First-principles data

Calculations on zinc-blende GaSb (space group F-43m) with PBE+D3(BJ) yield an average volume per atom of 29.2 A^3/atom.
Calculations on Hf1 O4 Zr1 (space group P2₁) with PBEsol yield an average volume per atom of 11.5 A^3/atom.
With PET-MAD-S 1.6 (machine-learned potential), we obtain for Ge3 Si2 Sn1 (space group Cmc2₁) an average volume per atom of 23.5 A^3/atom.
Calculations on Ni2 Pt1 (space group P2₁/m) with MACE-MPA-0 (machine-learned potential) yield an average volume per atom of 12.7 A^3/atom.
Calculations on YPtSb (space group F-43m) with r²SCAN yield an average volume per atom of 23.8 A^3/atom. Measurements on it find a volume of 23.05 Å³/atom (diffraction).
Calculations on Se4 Sn1 V1 (space group P2/m) with PBE+D3(BJ) yield an average volume per atom of 22.3 A^3/atom.
Calculations on Ge1 Hf1 O8 Si1 Zr1 (space group I4̄m2) with SevenNet-l3i5 (machine-learned potential) yield an average volume per atom of 11.6 A^3/atom.
With MACE-MPA-0+D3(BJ) (machine-learned potential), we obtain for Hf1 O4 Ti1 (space group Pmmm) an average volume per atom of 11.6 A^3/atom.
With PBE+D3(BJ), we obtain for 4H-SnS₂ an average volume per atom of 22.5 A^3/atom.
Calculations on Al2 Ga2 In1 N6 Sc1 (space group Cm) with PET-OMat-S (machine-learned potential) yield an average volume per atom of 12.5 A^3/atom.
Calculations on In1 N3 Sc2 (space group I4/mmm) with PET-MAD-S 1.6+D3(BJ) (machine-learned potential) yield an average volume per atom of 11.6 A^3/atom.
With PBE+D3(BJ), we obtain for Mo1 Re1 S2 Se2 (space group Cm) an average volume per atom of 18.3 A^3/atom.
With r²SCAN, we obtain for Ga1 In1 O4 Zn1 (space group R3m) an average volume per atom of 11.6 A^3/atom.
With PBE, we obtain for NbSiC2 (space group P3m1) an average volume per atom of 12.4 A^3/atom.
With r²SCAN, we obtain for L10 NiFe (space group P4/mmm) an average volume per atom of 11.2 A^3/atom. Experiment gives it a volume of 11.49 Å³/atom (diffraction).
Calculations on C5 Hf1 Si4 (space group Imm2) with PBE yield an average volume per atom of 11.5 A^3/atom.
Calculations on C6 Hf5 Nb1 (space group C2/m) with PBE yield an average volume per atom of 12.3 A^3/atom.
Calculations on rocksalt YN with LDA yield an average volume per atom of 14.0 A^3/atom. Experiment gives YN (Fm-3m) a volume of 14.50 Å³/atom (diffraction).
Calculations on tetragonal perovskite SrZrO₃ with PBEsol yield an average volume per atom of 13.7 A^3/atom. In experiments on SrZrO3 (Pnma), the volume is 13.79 Å³/atom (diffraction).
With SevenNet-0 (machine-learned potential), we obtain for orthorhombic perovskite NaTaO₃ (space group Pnma) an average volume per atom of 12.1 A^3/atom. When it is measured, the volume is 11.74 Å³/atom (diffraction).
Calculations on Cd3 Hg1 Te4 (space group P4̄3m) with PBE+D3(BJ) yield an average volume per atom of 34.2 A^3/atom.
With MACE-MPA-0 (machine-learned potential), we obtain for Ca1 Mg1 O6 Si2 (space group R3̄) an average volume per atom of 11.5 A^3/atom. In experiments on Ca1 Mg1 O6 Si2 (C2/c), the volume is 10.98 Å³/atom (diffraction).
Calculations on Au1 Pt1 (space group P4/mmm) with PBEsol yield an average volume per atom of 16.0 A^3/atom.
With MACE-MPA-0 (machine-learned potential), we obtain for KCo2In9 (space group P6/mmm) an average volume per atom of 24.6 A^3/atom. In experiments on it, the volume is 23.63 Å³/atom (293 K, diffraction).